Computed values

compound	symmetry	case	theory	remark	atomic volume [Å3/atom]	expt.
Ge4S3Te	Amm2, #38	-	DFT (PBEsol)	-	21.2	-
Pd2Pt7AuAg	Cm, #8	-	r2SCAN meta-GGA	-	15.6	-
Zr4Co5Ag3Sn4	P-43m, #215	-	DFT (PBEsol)	-	16.4	-
copper metagermanate	P2_1/c, #14	(001)-plane biaxial strain: +3%	PET-OMAD-S (machine-learned potential)	-	10.6	unstrained CuGeO3 (Pmma): volume 11.95 Å³/atom (diffraction)
Cd4GeSiO8	P2/m	+0.8% biaxial strain in the (010) plane	HSE06 hybrid DFT	-	11.3	-
Nb3Fe8Zn	P3m1, #156	-	PET-OMat-S (machine-learned potential)	not the ground state	12.8	-
Y6FeSb2	P-62m, #189	-	DFT-LDA	-	24.9	volume 26.85 Å³/atom (diffraction)
α-Ta2C	P-3m1	-4.5% biaxial strain in the (10-10) plane	MACE-MPA-0 (machine-learned potential)	-	13.1	unstrained Ta2C (P-3m1): volume 13.77 Å³/atom (293 K, diffraction)
strontium zirconium oxide	R-3c, #167	-	rigid-ion Morse (force field)	-	14.1	SrZrO3 (Pnma): volume 13.79 Å³/atom (diffraction)
VWMoMn	P4_2/mmc, #131	-	r2SCAN meta-GGA	-	13.9	-
Na2Li2RhO4	C2/m	-	r2SCAN meta-GGA	-	11.0	-
Zr2PtNi3In2	P-4m2, #115	-	HSE06 hybrid DFT	-	16.1	-
Zr2S2SeTe	Pm	-	rVV10	-	26.1	-
TaSiC2	P-4m2, #115	-	r2SCAN meta-GGA	-	12.3	-
ZrPt2Se6	C2/m, #12	-	rev-vdW-DF2	-	23.3	-
Pb2FeNbO6	Fm-3m, #225	-	DFT (PBEsol)	not the ground state	12.6	-